When the (01-12) surface of FeTiN2 (R3m) (slab: large) is calculated with RPBE, the fluorine adsorption energy calculated with the RPBE functional is -0.82 eV.
When orthorhombic AlIrRuTi (Pmma) is calculated with r2SCAN meta-GGA, the crystallographic density D_x is 10.97 g cm⁻³, the cohesive energy of the solid is 6.41 eV atom⁻¹ and the Fermi-level density of states is 0.104 per eV per atom.
When Dy2O3 (Ia-3) is calculated with DFT-LDA (remark: 4f moments left out), the net magnetization is 0.00 μB per atom.
When La2ZnO4 (I4/mmm) is calculated with r2SCAN+rVV10, the average volume per atom is 13.7 Å^3/atom.
When the (101) face of triclinic YB3O6 (P-1) is calculated with r2SCAN+rVV10, the ionization energy is 7.00 eV.
When the (110) surface of NiV3O6 (Ia-3) is calculated with r2SCAN meta-GGA, the specific surface energy is 1.20 J/m².
When MgSiP2 (P41212) is calculated with r2SCAN meta-GGA, the formation energy is -0.46 eV atom⁻¹.
We ran r2SCAN+rVV10 on orthorhombic Bi2Ca9Te6 (Cmc21) and found that its formation energy is -1.63 eV atom⁻¹.
When Ag14Sb12O37 (R3) is calculated with r2SCAN meta-GGA, the average volume per atom is 13.4 Å^3/atom.
We ran HSE06 hybrid DFT on monoclinic InAgSi2O6 (C2/c) and found that its average volume per atom is 12.1 Å^3/atom.
We ran PET-MAD, on structures that it relaxed and DFT didn't on the (100) surface of YNi4In (F-43m) (remark: on (100), with the saddle 0.28 eV below the gas) and found that its dissociative adsorption barrier of gas-phase NH3 (MLIP, on MLIP-relaxed structures) is 0.00 eV.
We ran r2SCAN meta-GGA on cubic AlIrOsHf (F-43m) and found that its modulus of rigidity (G) is 136 GPa and its modulus of elasticity in tension is 345 GPa.
We ran r2SCAN meta-GGA on GaAlO3 (Pna21) and found that its electronic dielectric constant is 3.43, its frequency of the lowest-lying optic mode at the zone centre is 96 1/cm and its frequency of the highest optical mode at the Γ point (LO–TO splitting included) is 882 1/cm.
When LiNi8Ga3O16 (Pm) is calculated with r2SCAN meta-GGA, the highest magnetic moment on any atom is 1.68 Bohr magnetons, the μ_0M_s is 0.26 T, the absolute DOS spin polarization at E_F is 100 % and the E(lowest non-FM order) − E(FM) is -96 meV per magnetic atom.
We ran HSE06 hybrid DFT on tetragonal Ti2Sc2LiN5 (P41) and found that its net magnetization is 0.00 μB per atom.
When Mg3Pt5Si (P-62m) is calculated with a learned potential, on a structure that the potential relaxed and DFT didn't, the volume of the MLFF-optimized structure without DFT optimization is 15.21 Å^3/atom, the energy of formation ΔE_f from a machine-learned interatomic potential at the geometry optimized with that potential rather than DFT is -0.706 eV atom⁻¹ and the MLIP energy above competing phases (MLIP-relaxed structure, no DFT relaxation) is 72 meV/atom.
We ran r2SCAN meta-GGA on hexagonal MnZrSi (P-62m) and found that its average volume per atom is 16.3 Å^3/atom.
We ran HSE06 with spin-orbit coupling on hexagonal BeCd3Te4 (P63mc) and found that its calculated energy band gap is 1.76 eV.
We ran HSE06 hybrid DFT on rhombohedral CdCa4O5 (R-3m) and found that its formation energy is -2.61 eV atom⁻¹.
We ran HSE06 hybrid DFT on wurtzite BAs (P63mc) and found that its calculated lowest direct bandgap is 3.02 eV and its calculated band gap with SOC is 1.69 eV. In the lab, BAs (zinc blende, F-43m) shows a smallest direct gap of 4.12 eV (300 K, spectroscopic ellipsometry). In the lab, BAs (zincblende, F-43m) shows a band gap of 1.82 eV.
When NiAs-type VP is calculated with r2SCAN meta-GGA, the average volume per atom is 14.0 Å^3/atom. Experimentally, it has a volume of 13.62 Å³/atom (diffraction).
When Co4AsP3 (P21/m) is calculated with r2SCAN meta-GGA, the B_0 is 187 GPa.
We ran r2SCAN meta-GGA on tetragonal Nb2Ba3O6N (I4/mmm) and found that its modulus of rigidity (G) is 73 GPa and its modulus of elasticity in tension is 188 GPa.
We ran HSE06 hybrid DFT on tetragonal HgF2 (P42/mnm) and found that its calculated lowest direct bandgap is 3.53 eV, its calculated band gap with SOC is 3.26 eV, its crystallographic density D_x is 7.49 g cm⁻³ and its energy relative to competing phases is -232 meV/atom.